Calculated properties

crystal & space group & case & functional & remark & result & experiment \\
\hline
Mn6Ga2C & P4/mmm & - & DFT (r2SCAN) & - & volume 13.3 Å3/atom & - \\
K2NdAs5O15 & Cc & (110) slab & DFT (r2SCAN) & may be polar & surface energy per unit area 0.59 J m-2 & - \\
Sr2Au3In4 & P-62m & (10-11) surface & DFT (r2SCAN) & - & surface energy per unit area 0.79 J m-2 & - \\
AgMn3Cl8 & C2/m & (11-1) surface & r2SCAN+rVV10 & - & surface energy per unit area 0.22 J m-2 & - \\
MgTi2O4 & I4_1/a & - & r2SCAN+U with the gap of HSE06, with independent particles & - & imaginary part of the film's refractive index at 193 nm 0.46; film refractive index at 193 nm 2.35 & - \\
LiHf3N4 & I4/mmm & (100) slab & DFT (r2SCAN) & - & surface energy per unit area 1.38 J m-2 & - \\
CaMg14FeO16 & Pmmm & - & Boltzmann equation in r2SCAN+U & - & mean phonon Γ/ω at room temperature (r2SCAN+U BTE) 1.07 % & - \\
CoHf6N4 & Cmcm & - & DFT (r2SCAN) & - & volume 13.3 Å3/atom & - \\
Sr2CaMoO6 & P21/c & - & hybrid DFT (HSE06) & - & calculated minimum vertical gap between the valence and conduction bands 3.83 eV & band gap = 2.7 eV (powder, diffuse reflectance) \\
Ga2GeTe & I-42d & - & a calculation of effective masses (r2SCAN on HSE06's structure, without spin-orbit coupling) & - & energy separation between the CBM and the opposite-spin conduction band edge 0.00 eV; energy of the next band above the CBM at the same k-point, relative to the CBM 0.72 eV; smallest separation ΔE_min to the next band for near-edge hole states 0.00 eV; lowest hole effective mass in any crystal direction 0.31 m_0; largest principal effective mass of holes 0.37 m_0; magnitude of the exchange splitting of the valence band edge 0.00 eV & - \\
CaMoN3 & C2/m & (40-1) slab & DFT (r2SCAN) & - & surface energy per unit area 0.97 J m-2 & - \\
LiCaCl3 & Cmc2_1 & - & HSE06+D3 & - & calculated E_gap 6.88 eV & - \\
SrV2O5 & Pmmn & - & Boltzmann equation in r2SCAN+U & - & r2SCAN+U coherence fraction κC/(κP + κC) at room temperature 3.51 %; mean relative phonon linewidth at room temperature (r2SCAN+U) 1.5 % & - \\
BaZn & Pm-3m & - & isotropic Eliashberg theory in r2SCAN & - & superconducting Tc within the isotropic approximation to Eliashberg theory 1.2 K & - \\
trirutile Ta2VO6 & - & (110) slab & DFT (r2SCAN) & - & electron work function 4.25 eV & - \\
CuMn2Te4 & Fd-3m & - & DFT (r2SCAN) & - & net magnetization 1.02 μB per atom & - \\